DFT (PBEsol) predicts that UCd2O5 (space group C2/c) (+3% biaxial strain in the (001) plane) has a volume of 14.6 Å³ per atom.

r2SCAN meta-GGA predicts that Na3LiGa4C4 (space group No. 187) has a volume of 14.7 Å³ per atom.

LAK predicts that CdSn4Se5 (space group No. 87) (at 4.5 GPa) has a volume of 26.4 Å³ per atom.

DFT (PBEsol) gives TiAlS3 (space group No. 62) a volume of 16.6 Å³ per atom.

r2SCAN+SOC gives HfZn3Ga3 (space group No. 166) a volume of 17.7 Å³ per atom.

GFN1-xTB (tight binding) gives SiSn (space group No. 156) (-0.75% biaxial strain in the (0001) plane) a volume of 27.3 Å³ per atom.

r2SCAN meta-GGA predicts that YTi2S4I (space group P4/mmm) (-1% biaxial strain in the (001) plane) has a volume of 25.5 Å³ per atom.

r2SCAN meta-GGA gives Hg2Mn2STe3 (space group No. 47) a volume of 25.3 Å³ per atom.

MACE-MPA-0 (machine-learned potential) predicts that Mo2RuNiSi2 (space group No. 46) has a volume of 15.6 Å³ per atom.

MACE-MPA-0 (machine-learned potential) gives Lu2VNiO6 (space group No. 148) a volume of 11.6 Å³ per atom.

MACE-MPA-0 (machine-learned potential) gives AuCu3-type YSn3 a volume of 26.3 Å³ per atom.

DFT (PBEsol) gives Ti4Mo (space group No. 87) (+0.5% uniaxial strain along [100]) a volume of 16.2 Å³ per atom.

r2SCAN meta-GGA predicts that Mn2SeTe (space group Pmmn) (+1% biaxial strain in the (001) plane) (remark: not the ground state) has a volume of 23.2 Å³ per atom.

EAM (force field) gives Fe7Ni (space group No. 65) a volume of 11.7 Å³ per atom.

TM predicts that pyrite-type PbO2 (+4.5% uniaxial strain along [001]) has a volume of 13.3 Å³ per atom. Experiment gives unstrained PbO2 (P42/mnm) a volume of 13.88 Å³/atom (diffraction).

r2SCAN meta-GGA predicts that hexagonal Mn3Sn has a volume of 16.5 Å³ per atom. In the lab, it shows a volume of 15.77 Å³/atom (diffraction).

r2SCAN meta-GGA predicts that orthorhombic ZnSiN2 has a volume of 10.3 Å³ per atom.

DFT (PBEsol) gives yuanjiangite (AuSn) (+2% biaxial strain in the (0001) plane) a volume of 23.1 Å³ per atom. In the lab, unstrained AuSn (P63/mmc) shows a volume of 22.35 Å³/atom (diffraction).

DFT (PBEsol) predicts that PtPdGe2 (space group No. 31) (+0.75% biaxial strain in the (001) plane) has a volume of 16.1 Å³ per atom.

PET-OMat-S (machine-learned potential) gives Fe13Ge3 (space group No. 221) (-1.5% uniaxial strain along [111]) a volume of 11.6 Å³ per atom.

MS-PBEl predicts that MgBe2S3 (space group No. 9) has a volume of 17.1 Å³ per atom.

DFT (PBEsol) gives AlIn4Sb3As2 (space group R3m) a volume of 30.9 Å³ per atom.

rev-vdW-DF2 gives TiO2 (space group P6222) a volume of 19.8 Å³ per atom. Experiment gives TiO2 (P42/mnm) a volume of 10.41 Å³/atom (diffraction).

rev-vdW-DF2 predicts that GaAlSe3 (space group No. 36) (-1% uniaxial strain along [001]) has a volume of 23.5 Å³ per atom.

r2SCAN meta-GGA gives TiSi2C3 (space group No. 36) a volume of 11.1 Å³ per atom.

DFT (PBEsol) predicts that Ag4In4Se5S3 (space group P1) has a volume of 25.9 Å³ per atom.

HISS predicts that Co7Ni5 (space group No. 25) (+2% uniaxial strain along [001]) (remark: doubtful) has a volume of 12.2 Å³ per atom.

r2SCAN meta-GGA gives V7Ir (space group Im-3m) a volume of 13.2 Å³ per atom.

HSE06 hybrid DFT gives Ni5Sn2 (space group No. 123) a volume of 13.9 Å³ per atom.

HSE06 hybrid DFT gives MnZnF4 (space group No. 30) (remark: not the ground state) a volume of 12.3 Å³ per atom.

DFT (PBEsol) predicts that LaMnIn5 (space group No. 123) (-1% biaxial strain in the (100) plane) has a volume of 23.3 Å³ per atom.

WC predicts that RbAlP (space group No. 12) has a volume of 25.3 Å³ per atom.